Cu1 Na1 O1 (I4/mmm), -1.2% biaxial strain parallel to (001) by RPBE → average volume per atom 16.4 Å^3/atom [expt.: unstrained Cu1 Na1 O1 (I4/mmm): volume = 15.27 Å³/atom (diffraction)]
Se3 Te1 Zr2 (Cm), +0.5% biaxial strain parallel to (100) by LDA → average volume per atom 25.4 Å^3/atom
O6 Sr2 Ti1 Zr1 (P4/mmm) by PBEsol → stiffness matrix element C33 340.2 GPa, stiffness matrix element C44 89.85 GPa
GaVS2Se2 (P-4m2) by PBE+D3(BJ) → total magnetic moment per atom 0.16 μB/atom
In2AlPAs2 (Cm), +0.8% uniaxial strain along [010] by vdW-DF → hole conductivity effective mass (directional harmonic mean) 0.172 m_e
TiFeO3 (R3c) by PBEsol → crystallographic density D_x 4.984 g cm⁻³, avg. NN distance r_NN 1.921 Å, unit-cell edge length a 5.038 Å, unit-cell edge length c 13.80 Å, ⟨d⟩ from the Ti site to its 6 NNs 1.994 Å [expt.: density = 4.9 g/cm³ (wangdaodeite (LiNbO3 type)), a = 5.123, c = 13.76 Å (powder diffraction)]
Ag1 Cl6 Cs2 Y1 (P4/mmm), P4/mmm ordering, 67% unlike pairs by GLLB-SC → calculated E_g 4.79 eV
MoSeTe, sheet, +1.5% uniaxial strain in its plane, at right angles to a shortest lattice vector, other dimensions held by rSCAN (remark: doubtful) → IP 5.82 eV
F5 K1 Ni2 (Imma) by r2SCAN → largest on-site spin moment 1.780 μ_B
Se3 Te1 W2, nanosheet, in-plane ε_xx = ε_yy = +3.2% by PBE → avg. NN distance r_NN 2.597 Å, thickness d from the bottommost to the topmost atom 3.487 Å, minimum distance from W to its nearest neighbors 2.560 Å, longest W bond length in the first coordination shell 2.747 Å
w-InN by r2SCAN → average volume per atom 15.6 Å^3/atom [expt.: volume = 15.39 Å³/atom (diffraction)]
O2 Si1 (P6_322), -1.5% biaxial strain parallel to (11-20) by HSE06@PBE (remark: doubtful: the cell may not be fully relaxed) → calculated minimum direct band gap 7.323 eV [expt.: unstrained O2 Si1 (P42/mnm): optical gap = 8.75 eV (single crystal, 290 K, optical absorption threshold)]